{"formula": "chalcopyrite MgSiAs2", "sg": "I-42d", "case": "(110) surface", "xc": "DFT (r2SCAN)", "molecular CH4 adsorption energy (DFT, r2SCAN) [eV]": -0.13}
{"formula": "chalcopyrite CuGaTe2", "sg": "I-42d", "xc": "an optimally tuned hybrid with spin-orbit coupling", "calculated bandgap energy [eV]": 1.16, "expt.": "band gap 1.18 eV (chalcopyrite)"}
{"formula": "Ti6N", "sg": "P-31m", "case": "hydrogen in an interstitial position", "xc": "DFT (r2SCAN)", "remark": "in a cell of 14 atoms", "binding energy of an extra hydrogen atom to the host lattice [eV]": 0.76, "relaxation volume of one H interstitial [Å^3]": 0.8}
{"formula": "ZnGaAsS", "sg": "R3m", "xc": "HSE06+D3", "E_f [eV atom⁻¹]": -0.65}
{"formula": "rutile SnO2", "sg": "P42/mnm", "case": "Sb on Sn's site", "xc": "a hydrogen-like model (on r2SCAN's band mass)", "remark": "a hydrogen-like estimate", "depth of the defect donor level from the conduction band edge (HSE06 hybrid functional) [eV]": 0.03, "deepest defect level from the nearest band edge (HSE06) [eV]": 0.03}
{"formula": "Sc5Ge3", "sg": "P63/mcm", "case": "face: (1 0 2)", "xc": "DFT (r2SCAN)", "γ_(102) for the most stable termination [J/m2]": 1.36, "WF of the (102) termination with the lowest surface energy [eV]": 3.72}
{"formula": "Ca3AsN", "sg": "Pnma", "xc": "hybrid DFT (HSE06)", "calculated bandgap energy [eV]": 1.70}
{"formula": "RbBi4Se7", "sg": "C2/m", "xc": "r2SCAN+rVV10", "G-modulus [GPa]": 15, "Young's modulus E [GPa]": 37}
{"formula": "CaSi7P10", "sg": "P1", "xc": "DD-r2SCANH", "calculated bandgap energy [eV]": 1.66}
{"formula": "Ac2SnI2", "sg": "R-3m", "xc": "r2SCAN+rVV10", "calculated density [g/cc]": 6.23, "energy relative to competing phases [meV per atom]": -17, "cohesive energy [eV atom⁻¹]": 4.22}
{"formula": "Ba2Nb2TeO10", "sg": "Pbca", "xc": "r2SCAN+rVV10", "V/N [Å^3/atom]": 14.8, "expt.": "volume 14.90 Å³/atom (diffraction)"}
{"formula": "Mg32TiRh31Si32", "sg": "Cm", "xc": "DFT (r2SCAN)", "calculated density [g/cc]": 5.52, "energy relative to competing phases [meV per atom]": 16, "cohesive energy [eV atom⁻¹]": 4.66, "Fermi-level density of states [per eV per atom]": 0.37}
{"formula": "Ti2SnO6", "sg": "P-31m", "xc": "hybrid DFT (HSE06)", "calculated bandgap energy [eV]": 3.47}
{"formula": "LaRh3Ge2", "sg": "P6/mmm", "xc": "r2SCAN+rVV10", "E_f [eV atom⁻¹]": -0.90}
{"formula": "P4O7S", "sg": "P-1", "xc": "DFT (r2SCAN)", "electronic dielectric permittivity ε_el (r2SCAN meta-GGA)": 2.92}
{"formula": "Ti2NbGe2", "sg": "P4/mbm", "case": "compare: mixture", "xc": "RPBE against the same mixture relaxed again", "energy above the competing-phase mixture (RPBE) [meV per atom]": 19}
{"formula": "Pr2MgSi2", "sg": "P4/mbm", "xc": "DFT (r2SCAN)", "average formation energy E_f for a vacancy set [eV]": 2.15}
{"formula": "MgFeTi(PO4)3", "sg": "R3c", "xc": "r2SCAN+U", "calculated bandgap energy [eV]": 2.97}
{"formula": "Mn2HfSe6", "sg": "P-3m1", "xc": "r2SCAN+rVV10", "remark": "the magnetic order is undecided", "maximum local magnetic moment [Bohr magnetons]": 3.38, "saturation magnetization [T]": 0.35, "magnitude of the spin polarization at the Fermi level [%]": 86, "FM stabilisation energy against the most favourable competing order [meV per magnetic atom]": 0.0}
{"formula": "Ni2GeSi", "sg": "P21/m", "case": "interstitial Fe", "xc": "DFT (r2SCAN)", "remark": "with one Ni atom pushed out of its site", "relaxation volume of one Fe interstitial [Å^3]": 12.5}
{"formula": "α-SnO", "sg": "P4/nmm", "xc": "r2SCAN+rVV10", "V/N [Å^3/atom]": 17.2, "expt.": "volume 17.46 Å³/atom (diffraction)"}
{"formula": "Mg2CdZn2S5", "sg": "Cm", "xc": "DFT (r2SCAN)", "calculated minimum vertical gap between the valence and conduction bands [eV]": 2.75}
{"formula": "Y3InN2(10-12)", "sg": "P63/mmc", "xc": "r2SCAN+rVV10", "γ_surf [J/m2]": 1.43}
{"formula": "PdAu2Ga3", "sg": "Pmc21", "xc": "DFT (r2SCAN)", "total magnetic moment per atom [μ_B/atom]": 0.00}
{"formula": "Ca3Au4Ga7", "sg": "Immm", "xc": "DFT (r2SCAN)", "V/N [Å^3/atom]": 19.5}
{"formula": "BaPd4P2", "sg": "Cmmm", "xc": "DFT (r2SCAN)", "bulk elastic modulus [GPa]": 81}
{"formula": "Ba2Cr3As2O2", "sg": "I4/mmm", "xc": "r2SCAN+rVV10", "calculated density [g/cc]": 5.99, "energy relative to competing phases [meV per atom]": 11, "cohesive energy [eV atom⁻¹]": 4.59}
{"formula": "K3AuSi4", "sg": "Pmmn", "xc": "DFT (r2SCAN)", "V/N [Å^3/atom]": 29.1}
{"formula": "Gd3Pd2In3", "sg": "P-62m", "case": "neutral indium monovacancy, In-rich growth conditions", "xc": "DFT (r2SCAN)", "E_f [eV]": 1.94}
{"formula": "CsRb2SiF7", "sg": "P4/mbm", "xc": "DFT (r2SCAN)", "elongation ratio of the Wulff shape": 1.61, "flatness of the minimum-surface-energy crystal shape": 1, "Wulff area fraction of the main facet family [%]": 49, "⟨γ⟩_Wulff [J/m2]": 0.27, "formation energy of a 5-nanometer particle [eV atom⁻¹]": -3.294, "sphericity of the Wulff shape": 0.90}
{"formula": "CaNi3Ga2", "sg": "P6/mmm", "xc": "r2SCAN+rVV10", "V/N [Å^3/atom]": 14.7}
{"formula": "Pb7ZnSn24Te32", "sg": "R3m", "xc": "HSEsol", "E_f [eV atom⁻¹]": -0.31}